DFT results

| formula | symmetry | case | functional | result | measured |
|---|---|---|---|---|---|
| Fr2InCmCl6 | Fm-3m | compare: mixture | RPBE | V<sub>0</sub> (RPBE) 42.51 Å³/atom; ΔE<sub>f</sub> (RPBE) -1.865 eV atom⁻¹; largest atomic magnetic moment calculated with the RPBE functional 6.63 Bohr magnetons | - |
| CaBe2P2 | P-3m1 | compare: elements | RPBE | V<sub>0</sub> (RPBE) 16.46 Å³/atom; ΔE<sub>f</sub> (RPBE) -0.720 eV atom⁻¹ | - |
| B8 magnesium telluride | - | compare: structure | RPBE | V<sub>0</sub> (RPBE) 27.52 Å³/atom; ΔE<sub>f</sub> (RPBE) -0.814 eV atom⁻¹ | MgTe (P63mc): volume = 32.42 Å³/atom (diffraction), formation enthalpy = -208 kJ/mol (powder, tabulated experimental enthalpy) |
| triclinic B2 Mo1 O6 | No. 1 | compare: mixture | RPBE | V<sub>0</sub> (RPBE) 14.47 Å³/atom; ΔE<sub>f</sub> (RPBE) -2.054 eV atom⁻¹ | - |